Crystal	Symmetry	System	Functional	Remark	Result	measured
ordered InGa₀.₅Al₀.₅O₃	No. 8	ε_[010] = +0.75%, uniaxial	HSE06@PBE	-	calculated VBM–CBM gap 3.47 eV	-
SnAlAu₂	No. 187	-	PBEsol	-	minimum optical phonon frequency ω_min at the Γ point (imaginary modes negative) 47.52 cm^-1	-
Ru₃Mn	No. 65	-	RPBE	-	near-Fermi-level density of states (DOS, window half-width ≈ 0.2 eV) 1.561 states/eV per atom; average band velocity magnitude at E_F 3.253 10⁵ m/s; spin polarization P close to the Fermi level 10.24 %; maximum spin magnetic moment on a single atom 2.945 μ_B	-
ordered Cs₀.₅Rb₀.₅Cl₀.₅I₀.₅	No. 99	-1.2% (001) biaxial strain	PBEsol	-	electron effective mass 0.38 m_e	-
Mn2SeTe	P-6m2	-3.6% uniaxial strain along [0001], other dimensions held	PBEsol	doubtful	near-Fermi-level density of states (DOS, window half-width ≈ 0.2 eV) 0.363 states/eV per atom	-
Cu₂AsBr	No. 156	-	r²SCAN	-	near-Fermi-level density of states (DOS, window half-width ≈ 0.2 eV) 0.291 states/eV per atom; average band velocity magnitude at E_F 5.862 10⁵ m/s	-
HfZrTi2O8	I-4	+2.4% biaxial strain in the (001) plane	HSE06	-	calculated lowest direct band-gap energy E_dir 4.721 eV	-
YScAlInN4	Cm	-1.2% uniaxial strain along [001]	PET-MAD-S 1.6 (machine-learned potential)	-	mean atomic volume 11.9 Å³/atom	-
ordered Al₁.₅Ga₀.₅NAs	No. 42	[001]–[010] shear strain: +1.5%	PET-OMat-S (machine-learned potential)	-	E_strained − E_unstrained 0.782 meV atom⁻¹; shear stress 0.964 GPa	-
bcc Fe	-	-	r²SCAN	-	near-Fermi-level density of states (DOS, window half-width ≈ 0.2 eV) 0.750 states/eV per atom; average band velocity magnitude at E_F 4.411 10⁵ m/s; spin polarization P close to the Fermi level -67.64 %; maximum spin magnetic moment on a single atom 2.695 μ_B	ordered moment 2.2 μB (for Fe, polarized neutron diffraction)
GeS₂	No. 122	-	PBEsol+SOC	-	calculated lowest direct band-gap energy E_dir 2.508 eV	-
GaAgSSe	No. 187	in the InGaSSe lattice	PBE+D3(BJ)	-	calculated VBM–CBM gap 0.00 eV	GaAgSSe (alloy, I-42d): band gap 2.33 eV (nanostructure, UV-vis absorption edge extrapolation)
VZrN₂	No. 166	-	PBEsol	-	minimum optical phonon frequency ω_min at the Γ point (imaginary modes negative) 162.9 cm^-1	-
TlAsF₆	No. 148	in the KAsF₆ lattice	HSE06@PBE	-	calculated VBM–CBM gap 5.80 eV	-
B2 PdCu	No. 221	+1% (001) biaxial strain	revPBE	doubtful	near-Fermi-level density of states (DOS, window half-width ≈ 0.2 eV) 0.686 states/eV per atom; average in-plane stress (tensile positive) 0.844 GPa	-
MoSeTe	No. 164	ε_biax = -3.6% in the (0001) plane, all other strains zero	LDA	-	calculated lowest direct band-gap energy E_dir 1.083 eV	-
HgNa₂I₄	No. 82	ε_biax = +2% in the (001) plane, all other strains zero	PBE	-	m_h* (harmonic average over directions) 1.057 m_e	-
YScInN3	P3m1	+3% shear strain between [11-20] and [1-100]	PBE	-	minimum optical phonon frequency ω_min at the Γ point (imaginary modes negative) 93.75 cm^-1; mean electronic dielectric constant ε_∞ 9.367; static refractive index n(0) averaged over directions 3.061	-
alpha-Si3N4	P31c	-2.4% uniaxial strain along [0001]	PBE	-	mean atomic volume 10.5 Å³/atom	unstrained Si3N4 (P31c): volume 10.49 Å³/atom (diffraction)
NbRuSr₂O₆	No. 123	at p = 3 GPa	r²SCAN	doubtful	near-Fermi-level density of states (DOS, window half-width ≈ 0.2 eV) 0.144 states/eV per atom; spin polarization P close to the Fermi level -87.96 %; maximum spin magnetic moment on a single atom 0.608 μ_B	-
GdB₁₂	No. 225	ε_[110] = +2%, uniaxial	PBEsol	-	magnetic moment 0.53 Bohr magnetons per atom	-
MnFeSe2	P-3m1	-	optB88-vdW	-	average band velocity magnitude at E_F 2.689 10⁵ m/s; maximum spin magnetic moment on a single atom 3.791 μ_B	-
IrCo₃Si₄	No. 146	-	r²SCAN	-	mean atomic volume 11.3 Å³/atom	-
Hf₂ScLaO₇	No. 5	ε_[010] = +0.8%, uniaxial	CHGNet 0.3.0 (machine-learned potential)	-	mean atomic volume 16.4 Å³/atom	-